compound & space group & system & functional & remark & result & observed \\
\hline
orthorhombic FePt$_{4}$Rh & Amm2, #38 & in the FeRhNi$_{4}$ lattice & DFT-HSE06 & - & density of states N(E) averaged over approximately E$_{F}$ ± 0.2 eV 0.398 states/eV per atom; spin polarization near E$_{F}$ -29.53 %; maximum atom-resolved spin moment 3.474 μB & - \\
Si3Sb4 & P63/m & - & DFT-r2SCAN & - & atomic volume 32.4 A^3/atom & - \\
tetragonal AgAsMg & P4/nmm, #129 & in the MgAgSb lattice & DFT-HSE06 & - & minimum optical phonon frequency ω$_{min}$ at the Γ point (imaginary modes negative) -62.48 cm⁻¹ & - \\
tetragonal Pt$_{5}$SbZr & P4/mmm, #123 & - & AM05 & - & atomic volume 17.3 A^3/atom & - \\
tetragonal Cd$_{3}$SnTe$_{4}$ & I-42m, #121 & - & mBEEF & - & theoretical bandgap energy 0.97 eV & - \\
rhombohedral BrCa$_{2}$LiO$_{2}$ & R-3m, #166 & - & DFT-PBEsol & - & incompressibility 60 GPa & - \\
monoclinic P$_{4}$ScY$_{2}$Zr & P2/m, #10 & - & rev-vdW-DF2 & doubtful: it includes the strain energy of another functional's geometry & E$_{f}$ -1.62 eV atom⁻¹ & - \\
Ga2Al2Te3S3 & Cm & - & vdW-DF-C09 & - & E$_{f}$ -0.68 eV atom⁻¹ & - \\
rhombohedral CsI$_{6}$Tl$_{2}$Y & R3, #146 & - & DFT-r2SCAN & - & lattice parameter a 8.727 angstrom; c-axis lattice parameter 23.03 angstrom; density 4.566 g cm⁻³; mean nearest-neighbour (NN) spacing 3.209 angstrom; average distance d$_{avg}$ from Tl to the 6 nearest atoms 3.519 angstrom & - \\
monoclinic BaBrClH & Pm, #6 & (001) in-plane biaxial strain of +0.5% & DFT-PBEsol & - & total energy per atom referenced to zero strain 0.183 meV atom⁻¹; average of the two in-plane principal stresses (tension taken as positive) 0.231 GPa & - \\
trigonal AlBiCl$_{6}$ & P312, #149 & - & HSE06+D3 & - & density 3.289 g cm⁻³; mean nearest-neighbour (NN) spacing 2.381 angstrom; lattice parameter a 6.537 angstrom; c-axis lattice parameter 6.120 angstrom; mean distance d$_{avg}$ of the 6 nearest atoms from the Al site 2.334 angstrom & - \\
monoclinic diantimony trisulfide (Sb$_{2}$S$_{3}$) & P2$_{1}$/c, #14 & (010) in-plane biaxial strain of +0.8% & r²SCAN+D3(BJ) & - & minimum optical phonon frequency ω$_{min}$ at the Γ point (imaginary modes negative) 28.36 cm⁻¹ & - \\
VMnAl2 & F-43m & -3% uniaxial strain along [110] & HISS & - & theoretical direct band gap 0.556 eV; total energy per atom referenced to zero strain -8.669 meV atom⁻¹; applied uniaxial stress (σ > 0 for tension) 1.692 GPa & - \\
tetragonal Al$_{6}$N$_{8}$SiZn & P-42m, #111 & in the ZnGa$_{6}$SiN$_{8}$ lattice & HISS+SOC & - & theoretical bandgap energy 4.37 eV & - \\
LaIn3Cu4O8 & R-3m & - & DFT-r2SCAN & - & atomic volume 14.8 A^3/atom & - \\
tetragonal AuCu$_{2}$PSe$_{4}$ & I-42m, #121 & - & optB88-vdW & doubtful: the gap is so narrow that the bands may be crossed or inverted & theoretical bandgap energy 0.08 eV & - \\
cubic F$_{6}$FeTa & Fm-3m, #225 & uniaxial strain ε = -2% along [001] & r²SCAN+rVV10 & - & density of states N(E) averaged over approximately E$_{F}$ ± 0.2 eV 0.389 states/eV per atom; spin polarization near E$_{F}$ -100 %; maximum atom-resolved spin moment 3.394 μB; total energy per atom referenced to zero strain -15.27 meV atom⁻¹; applied uniaxial stress (σ > 0 for tension) -3.363 GPa & - \\
trigonal AuCuPdSn$_{2}$ & P3m1, #156 & - & PET-OMat-S (machine-learned potential) & - & Voigt–Reuss–Hill shear modulus 17.48 GPa; aggregate Young's modulus Y (VRH) 49.19 GPa; C$_{11}$ 115.9 GPa; C$_{12}$ 92.16 GPa; C$_{13}$ 51.60 GPa; C$_{33}$ 170.5 GPa & - \\
tetragonal AtBa$_{2}$ClH$_{2}$ & P4mm, #99 & - & r²SCAN+rVV10 & doubtful: the cell and its end members may not have kept one structure & mixing energy relative to BaHAt and BaHCl in the P4/nmm structure 33.36 meV atom⁻¹ & - \\
rhombohedral HInSe$_{2}$ & R3m, #160 & - & DFT-HSE06 & - & E$_{f}$ -0.35 eV atom⁻¹ & - \\
orthorhombic NbO$_{5}$V & Pmn2$_{1}$, #31 & - & DFT-PBEsol & - & conduction-band effective mass 1.38 mₑ & - \\
tetragonal ordered Cs$_{1.5}$Rb$_{0.5}$Te & P-4m2, #115 & (001) in-plane biaxial strain of +1.5% & DFT-r2SCAN & - & relative change in the (001) interplanar spacing -1.354 % & - \\
rhombohedral Pb$_{3}$S$_{4}$Sn & R-3m, #166 & (0001) in-plane biaxial strain of +2.4% & DFT-PBEsol & without LO-TO splitting & top zone-centre optical mode 225 cm⁻¹ & - \\
CaGeO3 perovskite & Pnma & -1.5% biaxial strain in the (100) plane & DFT-PBEsol & - & atomic volume 10.2 A^3/atom & unstrained CaGeO3 (Pnma): volume 10.32 Å³/atom (diffraction) \\